Calculated properties

Experiment gives Bi2O2Se (I4/mmm) a = 3.88, c = 12.16 Å (tetragonal layered). When bismuth oxyselenide (Bi2O2Se) in I4/mmm, tetragonal is calculated with PBE, the lattice constant a is 3.927 Å, the lattice constant c is 12.40 Å, the density is 9.186 g/cm³, the mean distance to the nearest neighbour is 2.538 Å and the shortest distance between two atoms is 2.342 Å.
When SnSe (Fm-3m) is measured, a = 6.023 Å (NaCl type). When SnSe (Pnma) is measured, the density is 6.179 g/cm³. When rock-salt tin(II) selenide in Fm-3m, cubic is calculated with PBEsol, the lattice constant a is 5.947 Å, the density is 6.242 g/cm³, the mean distance to the nearest neighbour is 2.974 Å and the shortest distance between two atoms is 2.974 Å.
When Te-site Sb (SbTe) (next to 3 Cd and 3 Mg) in CdMg4SeTe4 in R-3m, rhombohedral (1/12 substitution) is calculated with optB88-vdW, the density of states within about 0.4 eV of the Fermi level is 0.207 states/eV per atom.
We ran PBE+D3 on a neutral Sn vacancy (VSn) (site 2 of 2) in MgCdSn2O6 (magnesium cadmium tin oxide) in R3, rhombohedral (40-atom supercell) and found that its net spin moment of the cell is 4 μB and its largest spin moment on one atom is 0.562 μB.
When the (11-20) surface of TiAl in P-6m2 (5.7 Å film) is calculated with PBE, the work function is 3.47 eV.
In the lab, bulk MgTi2O5 (Cmcm) shows a band gap of 3.6 eV (298 K). We ran vdW-DF2 on a (001) slab of karrooite (magnesium dititanate) in Cmcm, orthorhombic (5.1 Å thick) and found that its calculated smallest direct gap is 2.957 eV.
We ran SCAN on Pt6GeGa2 in P-6, hexagonal (remark: doubtful: it includes the strain energy of another functional's geometry) and found that its energy of formation is -0.44 eV/atom.
We ran PBEsol on a (11-20) slab of intermetallic AgAl6 in R-3, rhombohedral (7.5 Å thick) and found that its mean distance to the nearest neighbour is 2.751 Å, its distance between the film's outermost nuclei is 6.766 Å and its shortest distance between two atoms is 2.723 Å.
When intermetallic Hf3ZrMn8 in P3m1, trigonal is calculated with r2SCAN (remark: doubtful: it includes the strain energy of another functional's geometry), the energy of mixing from ZrMn2 and HfMn2 in the P63/mmc structure is 21.53 meV/atom.
We ran PBEsol on a neutral Si vacancy (VSi) in SnSiC2 in P3m1, trigonal (36-atom supercell) and found that its calculated widest gap near the Fermi level is 1.772 eV and its calculated gap between filled and empty levels is 0.000 eV.
When a neutral N vacancy (site 1 of 4) in Ga3AlN4 in Pm (32-atom cell, from the pure elements) is calculated with LDA (remark: doubtful: it includes the strain energy of another functional's geometry), the defect formation energy is 5.19 eV.
When GaAlPSb in P3m1 is calculated with PBEsol (remark: doubtful), the shear modulus (Hill average) is 31.91 GPa, the Young's modulus (Hill average) is 81.79 GPa, the elastic constant C11 is 102.7 GPa, the elastic constant C12 is 45.51 GPa, the elastic constant C13 is 30.89 GPa and the elastic constant C33 is 143.9 GPa.